| Crystal | Symmetry | System | Method | Result | experiment |
|---|---|---|---|---|---|
| Ti2O3 | Pbcn | - | r2SCAN | average volume per atom 10.2 Å³/atom | Ti2O3 (R-3c): volume = 10.53 Å³/atom (diffraction) |
| Au2Ba | P6/mmm | - | r2SCAN | density 10.36 g/cm^3; cohesive energy of the solid 3.78 eV per atom; electronic density of states at the Fermi level N(E_F) 0.29 per eV per atom | - |
| BaPbBr3Cl | Pmn21 | - | r2SCAN | calculated E_g 3.73 eV | - |
| AgBa2F6 | I4/mmm | - | r2SCAN+rVV10 | ΔH_f -3.23 eV per atom | - |
| Sr2ThMn2As4 | R-3m | - | r2SCAN | maximum eigenvalue of the hole effective-mass tensor 16.3 m₀; splitting between the top two valence bands at the VBM 0.00 eV; closest approach in energy of the next band to the lowest conduction band in the vicinity of the CBM 0.51 eV; smallest energy separation to the next band among states near the valence band maximum 0.00 eV | - |
| TlZnMoO5H | P2_1 | - | DD-r2SCANH with spin-orbit coupling | E_g^dir − E_g (DD-r2SCANH) 0.07 eV | - |
| NbAgK2O4 | Amm2 | - | r2SCAN | density 4.34 g/cm^3; cohesive energy of the solid 4.85 eV per atom | - |
| KAlTiO4 | Pnn2 | - | r2SCAN, static, by perturbation theory | powder d_eff in the static limit 1.75 pm/V; zero-frequency NLO coefficient d for co-polarized fields, maximized over direction 2.72 pm/V | - |
| WAlO4 | C2/m | - | a symmetry test for polarity (on r2SCAN+U's structure) | ideal polarisation reversal field 0.0 MV/cm | - |
| RhZrP | F-43m | - | r2SCAN | ΔH_f -1.18 eV per atom | - |
| AuRb | Fm-3m | - | r2SCAN | ΔH_f -0.25 eV per atom | - |
| GaInS3 | R3m | - | r2SCAN, averaged at 300 K | average effective mass of holes 1.69 m₀ | - |
| ternary skutterudite Rh2Ge3S3 | R-3 | - | HSE06 | calculated minimum direct energy gap 1.38 eV | - |
| LaKGeSe4 | P2_1 | - | at 0 K, r2SCAN+rVV10 | largest clamped electro-optic coefficient 3.77 pm/V; clamped (n³r)_max 52.6 pm/V; maximum clamped EO figure of merit n³r/ε_r (ε_r in the field direction) 4.04 pm/V | - |
| Zn3Cu2Ba | P6/mmm | - | r2SCAN | ΔH_f -0.10 eV per atom | - |
| CdLiPS3 | Cc | - | r2SCAN | ΔH_f -0.73 eV per atom | - |
| CsUO3I | Cmcm | temperature: 300 | Boltzmann equation in r2SCAN | average κ_L at 300 K (BTE, r2SCAN) 0.98 W/m·K | - |
| SrLaScO4 | Cmcm | - | r2SCAN | average volume per atom 15.1 Å³/atom | - |
| LiPt2Cd5 | R-3m | - | r2SCAN | ΔH_f -0.34 eV per atom | - |
| SnRbAs | P6_3mc | - | r2SCAN+rVV10 | density 4.64 g/cm^3; E_hull (compound itself excluded from the hull) 29 meV/atom; cohesive energy of the solid 2.91 eV per atom | - |
| CsBSe2 | C2/c | - | r2SCAN | calculated minimum direct energy gap 2.97 eV | - |
| rock-salt CuCl | - | - | B3LYP | net magnetization 0.00 μB per atom | - |
| InPd2Sb | P-6m2 | - | r2SCAN | net magnetization 0.00 μB per atom | - |
| LiCa2BC2 | P4/mbm | - | r2SCAN | highest magnetic moment on any atom 0.08 μ_B; saturation magnetization 0.01 T; absolute DOS spin polarization at E_F 82 %; ferromagnetic stabilization energy relative to the lowest competing magnetic order 21 meV per magnetic atom | - |
| TiLiO2 | Fddd | - | r2SCAN+U | average volume per atom 9.1 Å³/atom | - |
| CuSnSbSe3 | Pmn21 | - | HSE06 | calculated E_g 0.92 eV | - |
| CdHgMg | Amm2 | - | r2SCAN | calculated E_g 0.00 eV | - |
| WTeBr4 | I4 | - | HSE06 | calculated E_g 1.77 eV | - |
| Hg2SCN | C2/m | - | HSE06 | calculated minimum direct energy gap 1.70 eV | - |
| beta-ZrSi | Cmcm | - | r2SCAN, from the Fermi surface | average Drude plasma frequency 3.64 eV | - |
| AuLu2 | Pnma | - | r2SCAN, for the best-conducting or the mean polarisation | lowest plasmon energy for the most conductive or the average polarisation 13.94 eV | - |
| ZrSrO3 | R-3c | - | r2SCAN, of the electrons alone, at long wavelengths | refractive index 2.059; optical anisotropy Δn 0.029 | - |